First-principles data

Co9AgCu2 (P-1), -1.5% biaxial strain in the (001) plane
functional: GGA-PBEsol
lattice parameter a: 4.275 Å
length of lattice vector b: 6.541 Å
lattice constant c: 9.838 Å
calculated density: 9.663 g/cc
mean distance to the closest neighbouring atom: 2.418 Å
minimum distance from Ag to its nearest neighbors: 2.516 Å

MgCaGe (P-62m), uniaxial strain ∥ [0001]: +2.4%, transverse dimensions constant
functional: PBE0
remark: doubtful: the run may have ended in a false, metastable or unconverged electronic or spin state
E_onset (α = 10 μm⁻¹): 1.942 eV
reflectivity at 589 nm: 55.16 %
refractive index at 589 nm: 6.462
extinction coefficient κ (λ = 589 nm): 1.402
refractive index at 193 nm: 1.051
extinction coefficient κ (λ = 193 nm): 2.004

Bi2SrO6 (P-31m)
functional: GGA-PBEsol
average volume per atom: 16.0 Å3/atom
experimental value: volume = 15.77 Å³/atom (diffraction)

Al5Ga3N8 (C222), -1.5% uniaxial strain along [100]
functional: DD-r2SCANH
calculated lowest direct bandgap: 4.243 eV

hexagonal SnMn3 (P6_3/mmc)
functional: r2SCAN meta-GGA
bulk modulus B: 58 GPa
experimental value: bulk modulus = 64.5 GPa (hexagonal kagome, antiferromagnetic, single crystal, 300 K, resonant ultrasound spectroscopy)

B5NPAs3 (Imm2)
functional: TASK
orientationally averaged effective hole mass (harmonic average): 0.240 m₀

TeO3 (R-3c)
functional: TPSSh
calculated band gap E_g: 2.49 eV
experimental value: band gap = 3.25 eV (VF3-type rhombohedral (phase I, beta-TeO3), powder)

In9Cu3SrBa2 (Fmm2), lattice fixed to that of Ba2SrAu3In9
functional: HSE06 hybrid DFT
DOS within ~0.4 eV of E_F: 0.388 states/eV per atom

LaMnSiN (P4/nmm)
functional: DFT-LDA
net magnetic moment μ: 0.28 μ_B/atom

GaSc (Pnma), lattice fixed to that of ScSi
functional: DFT-LDA
DOS within ~0.2 eV of E_F: 0.799 states/eV per atom

AlInB2P4 (I-42m)
functional: r2SCAN meta-GGA
orientationally averaged effective hole mass (harmonic average): 0.286 m₀
shear modulus (VRH average): 72.22 GPa
Young's modulus E in the Hill approximation: 177.5 GPa
second-order elastic constant C11: 164.5 GPa
second-order elastic constant C12: 75.84 GPa

LaBi (P4/mmm), on the lattice of LaSb
functional: r2SCAN meta-GGA
bulk modulus B: 69 GPa
experimental value: LaBi (rock salt (B1), Fm-3m): bulk modulus = 52 GPa (powder, high-pressure synchrotron XRD)

Al5InP2As4 (P3m1), external pressure of 1 GPa
functional: HSE06 hybrid DFT
relative volume variation: -1.256 %

Cu2HgZrS2Te2 (C2), -2.25% uniaxial strain along [001], other dimensions held
functional: GGA-PBEsol
calculated band gap E_g: 0.30 eV

Ca2CoCuO4 (Immm), Immm order with 100% unlike pairs
functional: HSEsol
calculated band gap E_g: 0.00 eV

GaZnPdIr2FeTi2 (I2_12_12_1), uniaxial strain ε = +2.4% along [100]
functional: HSE06 hybrid DFT
net magnetic moment μ: 0.23 μ_B/atom